First-principles data

Formula  Symmetry  Case  Theory  Remark  Result  measured
Ag₃Cu₃Sn₂  Pm  -1.5% biaxial strain parallel to (001)  DFT-PBEsol  doubtful  ΔE vs. the undeformed cell 3.726 meV per atom  -
CsCl-type cobalt aluminide  -  -  DFT-PBE  -  V/N 11.7 A^3/atom  -
FePtPd  Imm2  -  DFT-PBE  -  V/N 14.6 A^3/atom  -
W2MoS5Se  -  sheet, +1% uniaxial strain along a shortest lattice vector  DFT-PBE  doubtful  electron affinity χ 4.11 eV  -
MgCdZn₂S₄  P3m1  +1% (0001) biaxial strain, out-of-plane dimension fixed  HSE06@PBE  -  calculated E_g (direct) 2.855 eV  -
TaOS  Pmn2₁  -  vdW-DF  -  mean density of states in a window of roughly ±0.2 eV centred on E_F 0.505 states/eV per atom  -
lanthanum tantalate (LaTaO₄)  Pmn2₁  -  DFT-PBEsol  doubtful  formation energy from the elements -3.08 eV/atom  -
Ba2PCl  R-3m  -1.5% biaxial strain in the (10-10) plane  DFT-PBEsol  -  ΔE vs. the undeformed cell 2.852 meV per atom; average in-plane stress (tensile positive) -0.861 GPa  -
H2Mg2SiO5  Imm2  -  DFT-PBEsol  -  calculated band gap 4.32 eV  -
tetradymite-type Sb₂SeTe₂  -  -0.8% biaxial strain parallel to (0001)  PBE+D3(BJ)  -  lowest optical-branch frequency at the BZ center (negative for an imaginary mode) 49.54 cm⁻¹  -
GaAl₂As₃  I4̄m2  -  PBEsol+D3(BJ)  without LO-TO splitting  highest optical phonon frequency at Γ 394 cm⁻¹  -
CaBiI  Fmmm  at a pressure of 4 GPa  DFT-PBE  -  distance from Bi to its farthest first-shell neighbor 3.103 angstrom; volumetric change -11.17 %  -
Fe₃RhN  Pm3̄m  -  PET-OMat-S (machine-learned potential)  -  polycrystalline P-wave velocity 4.896 km s⁻¹; transverse elastic wave velocity in the polycrystal 2.395 km s⁻¹; Debye temperature (elastic) 357.4 K  -
SrHgCl₃  R3c  -  DFT-HSE06  -  calculated band gap 0.00 eV  -
Na3PaF8  I4/mmm  -  DFT-PBEsol  -  V/N 13.5 A^3/atom  volume = 13.79 Å³/atom (diffraction)
hexagonal boron nitride  -  +2% (0001) biaxial strain, out-of-plane dimension fixed  DFT-r2SCAN  -  calculated E_g (direct) 3.948 eV  BN (hexagonal (layered), P63/mmc): smallest direct gap = 6.42 eV (film, 300 K, photocurrent excitation spectroscopy)
TaZrSi₂  R3̄m  +1% biaxial strain parallel to (0001)  WC  doubtful  average Fermi velocity 5.286 10⁵ m/s  -
TiTaRuCo  P4mm  +3% biaxial strain parallel to (110)  DFT-PBE  doubtful  total magnetic moment per atom 0.40 μ_B/atom  -
PdGa2  I4/mcm  -  DFT-r2SCAN  -  calculated band gap 0.00 eV  -
GeAsSe  -  two-dimensional structure, uniaxially strained in-plane by +2%, normal to a shortest lattice vector  DFT-PBE  -  valence band maximum below the vacuum level 5.66 eV  -
ordered Mg₀.₅Hg₀.₅S  R3m  -  PBE0@PBE  -  calculated band gap 2.38 eV  -
CoPt  P6₃/mmc  -  DFT (LDA)  -  mean density of states in a window of roughly ±0.2 eV centred on E_F 1.019 states/eV per atom; average Fermi velocity 3.618 10⁵ m/s; spin polarization around the Fermi energy -61.75 %; maximum spin magnetic moment on a single atom 1.825 μ_B  CoPt (CuAuI type, P4/mmm): ordered moment = 1.6 μB (for Co, ordered)
HfZrSn₂Se₈  C2  -3% (010) biaxial strain, out-of-plane dimension fixed  DFT-PBEsol  doubtful  hole eff. mass (directional harmonic avg.) 0.568 m0  -
CdZn₅S₆  P3m1  at a pressure of 1 GPa  DFT-r2SCAN  -  V/N 20.2 A^3/atom  -
HfW₂S₃Se₃  -  two-dimensional structure, biaxial strain ε_∥ = +0.5%  DFT (LDA)  doubtful  electron affinity χ 5.56 eV  -
PbSnCTe  R3m  -  DFT-PBE  -  calculated band gap 0.00 eV  -
W4S3Se5  P3m1  -  PBE+D3(BJ)  -  mass per unit volume 8.988 g/cm3; mean nearest-neighbour (NN) spacing 2.482 angstrom; a-axis length 3.229 angstrom; c-axis length 25.09 angstrom; average distance from the W site to its 6 nearest neighbors 2.487 angstrom  -
Pb₃SnSe₄  P4/mmm  +2.4% strain along the [110] axis, no transverse cell relaxation  PET-OMat-S (machine-learned potential)  -  ΔE vs. the undeformed cell 5.083 meV per atom; uniaxial tensile stress (negative in compression) 2.198 GPa  -
Pb₂Si₄As₃P₃  -  two-dimensional structure, in the Si₄Ge₂As₃P₃ lattice  HSE06@PBE  -  calculated E_g (direct) 1.869 eV  -
Pd₃Nb₂Se₈  Pbam  at a pressure of 6 GPa  DFT-PBEsol  -  calculated E_g (direct) 0.274 eV  -
YSc₂InN₄  Pmm2  +2.4% biaxial strain parallel to (001)  DFT-PBE  -  calculated band gap 0.74 eV  -
Si₃Sb₄  P6₃/m  -  DFT-PBEsol  -  formation energy from the elements 0.39 eV/atom  -